Simulation summary

Within PET-OMat-S (machine-learned potential), Pb2BiTaO6 (Amm2, #38) ((001) biaxial strain, ε = -2.25%) is found to have a cell volume per atom of 18 Å^3/atom.
Within r2SCAN meta-GGA, MoReSe4 (P-6m2, #187) (pressure: 4.5 GPa) is found to have a calculated Eg of 0.0 eV.
Within DFT (PBEsol), Zn5SSe2Te2 (Imm2, #44) (-2.4% strain along the [100] axis, no transverse cell relaxation) is found to have a conduction-band effective mass of 0.10 m0.
Within PBE+D3(BJ), MnBi2Te4 (R-3m, #166) is found to have a maximum local spin moment of 4.170 μ_B. Experimentally, MnBi2Te4 (R-3m) has an ordered moment of 4.04 μB (for Mn, 10 K, neutron powder diffraction).
CoVOF5 (P31, #144) was studied in PBE+U, where its cell volume per atom equals 14 Å^3/atom.
Within DFT (PBEsol), alpha-CsPbI3 (Pm-3m) is found to have a heat of formation of -1.2 eV per atom. Experimentally, CsPbI3 (Pnma) has a formation enthalpy of -538.9 kJ/mol (solution calorimetry in DMSO).
Within DFT (PBEsol), WMo2C3 (P-6m2, #187) is found to have a cell volume per atom of 10 Å^3/atom.
zincblende AlP (under uniaxial strain of +1.2% in the [110] direction) was studied in DFT-LDA, where its hole conductivity effective mass (directional harmonic mean) equals 0.345 m0, its E(ε) − E(0) equals 1.091 meV/atom and its uniaxial tensile stress (negative in compression) equals 1.484 GPa.
Ga2AlN3 (Immm, #71) was studied in DFT (PBEsol), where its Hill shear modulus equals 168.7 GPa, its Hill Young's modulus EH equals 410.9 GPa, its Poisson's ratio (Voigt–Reuss–Hill average) equals 0.218, its longitudinal sound speed in the polycrystalline material equals 8.565 km/s and its transverse wave speed cT in a polycrystalline solid equals 5.143 km/s.
Within DFT (PBE), Y2TaNbO8 (C2, #5) ((010) biaxial strain, ε = -1.2%) is found to have a hole conductivity effective mass (directional harmonic mean) of 1.865 m0.
Nb4CN2 (I4/mmm) was studied in DFT (PBEsol) (remark: doubtful), where its heat of formation equals -1.0 eV per atom.
K3LiGe4 (Pnma, #62) was studied in optB86b-vdW (remark: doubtful: it includes the strain energy of another functional's geometry), where its heat of formation equals -0.3 eV per atom.
Bi2O2Te (I4/mmm, #139) (with the lattice vectors of Bi2O2Se) was studied in DFT (PBE), where its C44 equals 48.01 GPa.
AgCuAl (P3m1, #156) was studied in EAM (force field), where its cell volume per atom equals 15 Å^3/atom.
Within DFT (PBEsol), a sheet of Sc2SeTe2 (+2% uniaxial strain in its plane, at right angles to a shortest lattice vector) is found to have an E_vac − E_CBM of 4.7 eV.
Ge2SiN4 (R3m, #160) was studied in DFT (PBEsol), where its calculated Eg equals 1.9 eV.
L12 TaCo3 ((110) biaxial strain, ε = +1.5%) was studied in DFT (PBEsol), where its crystal density equals 12.50 g/cm3, its mean nearest-neighbour (NN) spacing equals 2.521 Å, its d_min(Ta–first shell) equals 2.521 Å, its first-shell Ta bond distance (max.) equals 2.582 Å and its εzz (z normal to the (110) plane) equals -0.892 %. When unstrained TaCo3 (α, Cu3Au type, Pm-3m) is measured, the density is 12.25 g/cm³ (X-ray density, metastable phase, X-ray diffraction).
MgCdZn2O4 (Pmm2, #25) (under biaxial strain of -3% in the (100) plane, other dimensions fixed) was studied in DFT-LDA (remark: without LO-TO splitting), where its highest optical phonon frequency at Γ equals 628 cm-1.
PtPdNi2Ge4 (Pm, #6) (under +4.5% shear between [100] and [010]) was studied in DFT-LDA, where its N(E) within ~0.2 eV of EF equals 0.352 states/eV per atom, its E(ε) − E(0) equals 9.154 meV/atom and its shearing stress equals 4.572 GPa.
Within HSE06@PBE, Pt2TlS3 (P-3m1, #164) (under biaxial strain of +1.5% in the (0001) plane, other dimensions fixed) is found to have a calculated Eg of 1.7 eV.
NiCu7 (C2/m, #12) was studied in DFT (PBEsol), where its heat of formation equals 0.0 eV per atom.
MgAl (R-3m, #166) (under uniaxial strain of -1% in the [1-100] direction) was studied in PET-OMat-S (machine-learned potential), where its cell volume per atom equals 19 Å^3/atom.
wurtzite InP (under uniaxial strain of +1.5% in the [0001] direction) was studied in r2SCAN meta-GGA, where its cell volume per atom equals 26 Å^3/atom. As measured, unstrained InP (F-43m) has a volume of 25.03 Å³/atom (diffraction).
Within HSE06@PBE, BAlN2 (P-4m2) is found to have a calculated Eg of 4.4 eV.